Simulation summary

Mg2Sn3O5 (space group R3m) by SevenNet-0 (machine-learned potential) => volume 17.2 Å³/atom
NaBi (space group P4/mmm), at 1.5 GPa by PBEsol => lowest optical phonon at the zone centre (negative if imaginary) 113.1 cm⁻¹
boron nitride (space group P6_3/mmc), -1% (0001) biaxial strain by GW (G0W0 from PBE) => calculated band gap 5.37 eV [experiment: unstrained BN (hexagonal, P63/mmc): band gap = 6.4 eV (approximate)]
indium zinc sulfide (space group Fd-3m), [111] axis strained uniaxially by +0.8% by PET-OMAD-S (machine-learned potential) => volume 21.2 Å³/atom [experiment: unstrained ZnIn2S4 (Fd-3m): volume = 21.21 Å³/atom (diffraction)]
PtS2Se2Zr, two-dimensional (2D) nanosheet, +0.75% equibiaxial in-plane strain by HSE06@PBE => calculated band gap 1.29 eV
Ba2O6SnZr (space group P4/mmm) by r2SCAN => elastic Debye temperature 527.4 K
S4SnTa (space group P2/m) by PBE+D3(BJ) => density of states within about 0.2 eV of the Fermi level 0.409 states/eV per atom
MnP-type iron monoarsenide, -2.4% (010) biaxial strain by PBE => longest distance from Fe to its first shell of neighbours 2.452 Å, strain normal to the (010) plane 2.463 %
HfSi8Ti2Zr (space group C222), applied [100]–[001] shear of +3.6% by PBE => density of states within about 0.4 eV of the Fermi level 0.353 states/eV per atom, energy relative to the unstrained cell 6.155 meV/atom, shear stress 3.580 GPa
aluminum orthoniobate (space group P-4m2) by SevenNet-0 (machine-learned potential) => volume 10.1 Å³/atom
Ga2S2Te (space group I4_1md), +1.2% (001) biaxial strain by r2SCAN+D3(BJ) => electron effective mass 0.43 m_e
anatase-type ZrO2 (space group I41/amd) by vdW-DF-C09 => calculated smallest direct gap 4.043 eV [experiment: ZrO2 (monoclinic, P21/c): smallest direct gap = 5.3 eV (electron energy loss spectroscopy)]
Na2AgSbO4 (space group P-6m2) by SevenNet-0 (machine-learned potential) => formation energy -1.07 eV/atom
GeNi3Si3Zr (space group Pm) by revPBE (remark: doubtful: it includes the strain energy of another functional's geometry) => formation energy -0.39 eV/atom
wurtzite indium monophosphide by PET-OMat-S (machine-learned potential) => elastic constant C44 26.96 GPa, Poisson's ratio (Hill average) 0.269, Vickers hardness (empirical estimate) 4.747 GPa, longitudinal speed of sound in a polycrystal 4.661 km/s, transverse speed of sound in a polycrystal 2.621 km/s, elastic Debye temperature 291.4 K [experiment: InP (F-43m): longitudinal speed of sound = 5.16 km/s; InP (sphalerite, F-43m): Knoop hardness = 535 kgf/mm² (H15 load); InP (zincblende, F-43m): Poisson's ratio = 0.37 (single crystal, 300 K, stress and strain within (111) plane, derived from measured elastic constants, ultrasound velocity), transverse speed of sound = 3.1 km/s (300 K), Debye temperature = 321 K (300 K)]
epsilon-lutetium sesquisulfide, [11-20] axis strained uniaxially by -2% by PBEsol => hole mass (harmonic mean over directions) 0.519 m_e, energy relative to the unstrained cell 2.070 meV/atom, uniaxial stress, positive in tension -1.353 GPa
Hg3SSeTe (space group P3m1), +0.8% (0001) biaxial strain by PBE => energy relative to the unstrained cell 0.860 meV/atom, mean in-plane stress, positive in tension 0.564 GPa
HfTiN2 (space group P4/mmm), +1% biaxial strain in the (100) plane by r2SCAN => density of states within about 0.2 eV of the Fermi level 0.399 states/eV per atom, mean Fermi velocity 7.547 10⁵ m/s
Al2AsSb (space group R3m), biaxially strained by +2.4% in the (10-10) plane, cell otherwise fixed by MACE-MPA-0+D3(BJ) (machine-learned potential) (remark: without LO-TO splitting) => highest zone-center phonon 323 cm-1
Ga2Li (space group Fm-3m) by PET-OMAD-S (machine-learned potential) => volume 16.7 Å³/atom
CaO6PbZr2 (space group Amm2) by PBEsol => calculated band gap 3.18 eV
AlGaIn2O6 (space group Cm), +1.5% (001) biaxial strain by PBEsol => electron effective mass 0.21 m_e
SnGeSi2O8 (space group Pmmm), +1.5% uniaxial strain along [010], other dimensions held by AM05 => calculated smallest direct gap 2.092 eV
NaCdSb (space group P4/nmm) by PBEsol => lowest optical phonon at the zone centre (negative if imaginary) 24.57 cm⁻¹